Computed values

Q: What does DFT (LDA) give for tetragonal Fe₂Ca₃O₅Br₂ (I4/mmm)?
A: The magnetic moment is 0.60 μB/atom.

Task: estimate the DFT (LDA) result for tetragonal CoIr₂Sc (P4/mmm).
Answer: magnetic moment 0.10 μB/atom

Task: estimate the TM result for trigonal VHf₃Se₇Te (P3m1).
Answer: magnetic moment 0.10 μB/atom

Task: estimate the DFT-HSE06 result for orthorhombic Pd₅Mn (Amm2) (-0.75% strain applied along the [100] axis).
Answer: magnetic moment 0.08 μB/atom

Q: What does DFT-HSE06 give for rhombohedral Ni₂AgIO₆ (R3) ((0001)-plane biaxial strain: -1%) (remark: not the ground state)?
A: The magnetic moment is 0.40 μB/atom.

Q: What does DFT-r2SCAN give for CaNiO2 (P4/mmm) (remark: doubtful)?
A: The magnetic moment is 0.14 μB/atom.

Q: What does DFT-r2SCAN give for monoclinic CoCaS₂O₈ (C2/m) (+1% strain applied along the [100] axis)?
A: The magnetic moment is 0.25 μB/atom.

Task: estimate the optB86b-vdW result for trigonal Fe₂NbSr₃Se₉ (P-3m1).
Answer: magnetic moment 0.42 μB/atom

Q: What does DFT-r2SCAN give for monoclinic ReAg₃F₇ (Cm)?
A: The magnetic moment is 0.27 μB/atom.

Q: What does MGGAC give for monoclinic Rh₂CoSe₄ (C2/m)?
A: The magnetic moment is 0.43 μB/atom.

Q: What does DFT-PBEsol give for Cr5Al2CN2 (R-3m) (spins alternating (11-20) planes)?
A: The magnetic moment is 0.00 μB/atom.

Task: estimate the DFT-PBEsol result for rhombohedral AuNi₂Fe (R-3m) ((0001)-plane biaxial strain: +1.5%).
Answer: magnetic moment 1.00 μB/atom

Q: What does DFT-HSE06 give for tetragonal VGdO₄ (I4₁/amd)?
A: The magnetic moment is 1.17 μB/atom.

Q: What does DFT-PBEsol give for orthorhombic Pd₁₄PtFe (Amm2)?
A: The magnetic moment is 0.48 μB/atom.

Task: estimate the DFT (LDA) result for trigonal Sn₃VSe₈ (P-3m1) ((0001)-plane biaxial strain: -2.25%).
Answer: magnetic moment 0.09 μB/atom

Q: What does DFT-PBEsol give for hexagonal Mn₅Ge₃ (P6₃/mcm) ((0001)-plane biaxial strain: +2.4%)?
A: The magnetic moment is 1.61 μB/atom.
As measured, Mn5Ge3 (P63/mcm) has a net moment of 1.62 μB/atom (on a bulk sample).